{"compound": "Ga2YGe2", "space_group": "R-3m", "method": "r²SCAN", "bulk modulus [GPa]": 70}
{"compound": "B2 MgEr", "method": "GGA-PBE", "bulk modulus [GPa]": 43}
{"compound": "ZnAg2Lu", "space_group": "Fm-3m", "method": "r²SCAN", "bulk modulus [GPa]": 92}
{"compound": "MnTiBN", "space_group": "Cmcm", "method": "r²SCAN", "bulk modulus [GPa]": 257}
{"compound": "PtBiI", "space_group": "P4_2/mmc", "method": "r2SCAN+rVV10", "bulk modulus [GPa]": 31}
{"compound": "Bi2CuY", "space_group": "P4/nmm", "method": "r²SCAN", "bulk modulus [GPa]": 68}
{"compound": "BaMnSi", "space_group": "P4/nmm", "method": "r²SCAN", "bulk modulus [GPa]": 28}
{"compound": "InPt2La", "space_group": "P6_3/mmc", "method": "r²SCAN", "bulk modulus [GPa]": 106}
{"compound": "TlRbTe", "space_group": "Pnma", "method": "r2SCAN+rVV10", "bulk modulus [GPa]": 17}
{"compound": "V2SrO6", "space_group": "Cmc2_1", "system": "no spin", "method": "r2SCAN+rVV10", "bulk modulus [GPa]": 48}
{"compound": "PtBa", "space_group": "P6_3/mmc", "method": "r2SCAN+rVV10", "bulk modulus [GPa]": 58}
{"compound": "KAu3Tl2As2", "space_group": "R-3m", "method": "r2SCAN+rVV10", "bulk modulus [GPa]": 36}
{"compound": "IrKTe2", "space_group": "R-3m", "method": "r²SCAN", "bulk modulus [GPa]": 49}
{"compound": "RuB", "space_group": "I4_1md", "measured": "RuB (P-6m2): bulk modulus = 261 GPa (powder)", "method": "r²SCAN", "bulk modulus [GPa]": 319}
{"compound": "MgSbO4H", "space_group": "Pm", "method": "r²SCAN", "bulk modulus [GPa]": 134}
{"compound": "RbLaNb2O7", "space_group": "P4/mmm", "method": "r²SCAN", "bulk modulus [GPa]": 84}